## GeSi₂ in I-4m2, ε_[001] = -1%, uniaxial
GFN1-xTB (tight binding) results
atomic volume: 22.7 A^3/atom

## AgTaW2 in Cmm2
PBE results
atomic volume: 16.9 A^3/atom

## Sr₄BiNbO₈ in C2/m
PBE results
calculated band gap E_g: 0.46 eV

## Rb₂CsScF₆ in I4/m
PBE0 results
calculated minimum direct band gap: 9.052 eV

## AlGa₂N₃ in P3m1
PBE0@PBE results
calculated minimum direct band gap: 4.501 eV
observed: AlGa2N3 (alloy, P63mc): band gap = 4.09 eV (film, photoluminescence peak)

## 2H delafossite copper gallium oxide, ε_biax = +1% in the (0001) plane
RPBE results
calculated band gap E_g: 1.02 eV
observed: unstrained CuGaO2 (phase not stated): optical gap = 3.6 eV (direct absorption edge, at F and L points)

## Ta2NbWO8 in C2/m, +2.4% biaxial strain in the (001) plane
PBE results
D(E) averaged from about 0.4 eV below to about 0.4 eV above E_F: 0.503 states/eV per atom
E_strain: 11.01 meV/atom
mean biaxial stress (tension positive): 6.243 GPa

## In₂GaScN₄ in I-4, ε_biax = +0.8% in the (100) plane
PBEsol results
lattice constant c: 9.752 Å
crystallographic density D_x: 5.886 g/cm^3
average nearest-neighbor distance: 2.031 Å
shortest In–neighbor distance in the first coordination shell: 2.159 Å
longest In–X distance (X = first-shell neighbor): 2.173 Å
lattice strain perpendicular to the (100) planes: -1.109 %

## Ga2SeS in P-6m2, P-6m2 order with 33% unlike pairs
MACE-MPA-0+D3(BJ) (machine-learned potential) results
atomic volume: 23.5 A^3/atom

## MnRuPd₂ in Pmmm
PBE results
remark: not the ground state
crystallographic density D_x: 10.49 g/cm^3
average nearest-neighbor distance: 2.708 Å
a-axis length: 2.759 Å
b lattice parameter: 3.890 Å
lattice constant c: 5.444 Å
average distance from the Ru site to its 12 nearest neighbors: 2.739 Å

## CuPt-ordered InP₀.₅As₀.₅, ε_[0001] = +1%, uniaxial
r²SCAN results
E_strain: 0.864 meV/atom
applied uniaxial stress (σ > 0 for tension): 1.032 GPa

## ordered Ge₀.₅Si₀.₅O₂ in P2₁, ε_[100] = +1.5%, uniaxial
GW (G0W0 from PBE) results
calculated band gap E_g: 7.69 eV